Simulation summary

According to GGA-PBEsol, Ta4V5 (P-3m1) has a K0 of 200 GPa.
At the PET-OMat-S (machine-learned potential) level, FeCoB2 (P1) shows a K0 of 278 GPa.
According to PET-OMat-S (machine-learned potential), Nb4In3 (I4/mmm) has a K0 of 110 GPa.
According to MACE-MPA-0+D3(BJ) (machine-learned potential), SrRuTeO6 (P-31m) has a K0 of 75 GPa.
At the r²SCAN level, SrIn (Pm-3m) shows a K0 of 30 GPa.
At the r²SCAN level, Co8Pt (I4/mmm) shows a K0 of 202 GPa.
At the MACE-MPA-0 (machine-learned potential) level, CaRhFeP2 (I-4m2) shows a K0 of 71 GPa.
At the GGA-PBEsol level, V2Pt3 (Cmcm) (at the lattice parameters of V2Ni3) shows a K0 of 681 GPa.
At the GGA-PBEsol level, Ti (Fm-3m) shows a K0 of 114 GPa. In experiments on Ti (P63/mmc), the bulk modulus is 101.3 GPa (298 K, ultrasonic sound velocities).
According to GGA-PBEsol, CdCr2TiO6 (R3) has a K0 of 201 GPa.
At the MACE-MPA-0 (machine-learned potential) level, V3Mn4Ga (R-3m) shows a K0 of 223 GPa.
According to r2SCAN+D3(BJ), CaBi4O6Br2 (I4/mmm) has a K0 of 48 GPa.
At the r2SCAN+D3(BJ) level, Nb2Hf2S7Te (Pm) shows a K0 of 43 GPa.
According to GGA-PBEsol, Ni2CoCuIn8 (P422) (at the lattice parameters of Ni2AgCuIn8) has a K0 of 65 GPa.
At the PET-OMat-S (machine-learned potential) level, Sc4Si5Ge3 (Cm) shows a K0 of 87 GPa.
According to GGA-PBEsol, AlMoIrRh (Pmmm) has a K0 of 258 GPa.
According to MACE-MPA-0 (machine-learned potential), CuAs2PtO6 (R3) has a K0 of 35 GPa.
According to GGA-PBEsol, BaOsF6 (R-3) has a K0 of 32 GPa.
At the MACE-MPA-0 (machine-learned potential) level, Al5PBi2Sb2 (I-4m2) shows a K0 of 56 GPa.
According to r²SCAN, LuNi2 Laves phase (Fd-3m) (at the lattice parameters of PuNi2) has a K0 of 121 GPa.
According to r²SCAN, WCo5 (Cmmm) has a K0 of 235 GPa.
At the SevenNet-l3i5 (machine-learned potential) level, Co4Ag3 (I4/mmm) shows a K0 of 144 GPa.
According to MACE-MPA-0 (machine-learned potential), LaTaO4 (I4_1/amd) has a K0 of 111 GPa.
According to EAM (force field), Pt5Cu (P-6m2) has a K0 of 229 GPa.
According to MACE-MPA-0 (machine-learned potential), Sn4SSe2Te (P4/mmm) has a K0 of 46 GPa.
At the HSE level, Pd3In2Sn3 (R-3m) shows a K0 of 82 GPa.
According to HSE, LiSc4Co2 (R-3m) (remark: doubtful: it relaxed to a cell whose proportions differ from the given one's by over 8%) has a K0 of 82 GPa.
According to PET-OMAD-S (machine-learned potential), Ga8AsP3Sb4 (C2) has a K0 of 62 GPa.
According to SevenNet-0 (machine-learned potential), CoAu2In (Pmmm) has a K0 of 115 GPa.
At the GGA-PBEsol level, Pt4Cd3Al (I4/mmm) (at the lattice parameters of Pt4Zn3Al) shows a K0 of 342 GPa.
At the r²SCAN level, Rb2GeH5F (I4mm) shows a K0 of 19 GPa.
According to r²SCAN, Ga2BAs2Sb (P3m1) has a K0 of 76 GPa.